Simulation summary

With PET-OMat-S (machine-learned potential), we obtain for Rh2Ga2Sn intermetallic in P-3m1, No. 164 a V/N of 17.6 Å3/atom.
With PBEsol, we obtain for W2CrMn intermetallic in Fm-3m, No. 225 an incompressibility of 309 GPa.
Calculations on NaAu3ZrSe2S2 in Cmm2, No. 35 with PET-MAD-S 1.6+D3(BJ) (machine-learned potential) yield a formation energy from the elements of -0.71 eV per atom.
Calculations on the potassium indium gallium iodide KIn2GaI4 in P2/m, No. 10 with MN15 yield a calculated Eg of 3.07 eV.
Calculations on Pd2In3 intermetallic in P-3m1, No. 164 (biaxial ε∥ = +2.4%, (0001) plane) with HSEsol yield a DOS within ~0.2 eV of EF of 0.257 states/eV per atom.
With PET-OMAD-S (machine-learned potential), we obtain for TiNbSi2As2 in P4mm a lowest optical phonon frequency at Γ (imaginary shown as negative) of 115.5 1/cm.
With AM05, we obtain for the lithium osmium iodide LiOsI6 in R-3m, No. 166 (at 1 gigapascals) a DOS within ~0.2 eV of EF of 1.181 states/eV per atom, a spin polarization ratio near the Fermi energy of -6.83 % and a highest spin moment of any atom of 1.164 μB.
Calculations on C3H5N9 in P-1 (-1% biaxial strain in the (001) plane) with r2SCAN yield an electron effective mass of 2.34 m₀.
Calculations on Ba2Zn7Ga in P-4m2 with vdW-DF-C09 yield a DOS within ~0.2 eV of EF of 0.634 states/eV per atom.
With MACE-MPA-0+D3(BJ) (machine-learned potential), we obtain for orthorhombic perovskite calcium titanate a VRH shear modulus G of 103.5 GPa, a Hill Young's modulus EH of 261.6 GPa, a Poisson's ratio (Hill) of 0.264, a vL (polycrystal) of 8.950 km s⁻¹, a polycrystalline transverse sound velocity of 5.071 km s⁻¹ and a θD from elastic constants of 750.0 K. Measurements on it find a shear modulus of 106 GPa (ultrasonic interferometry), a Poisson's ratio of 0.25 (perovskite), a longitudinal speed of sound of 8.84 km/s (perovskite, isotropic aggregate value), a transverse speed of sound of 5.07 km/s (orthorhombic, polycrystal) and a Debye temperature of 750 K (calorimetric, from low-temperature heat capacity).
Calculations on CaSiF6 (calcium fluorosilicate) in R-3, No. 148 (under uniaxial strain of +2% in the [0001] direction) with r2SCAN (remark: doubtful: it relaxed to a cell whose proportions differ from the given one's by over 8%) yield a median energy of optical transitions of 18.30 eV, a strain-induced change in total energy of 0.826 meV per atom and a uniaxial tensile stress (negative in compression) of 0.870 GPa.
Calculations on the titanium molybdenum silicide Ti3MoSi4 in Pm, No. 6 with PBEsol yield a formation energy from the elements of -0.72 eV per atom.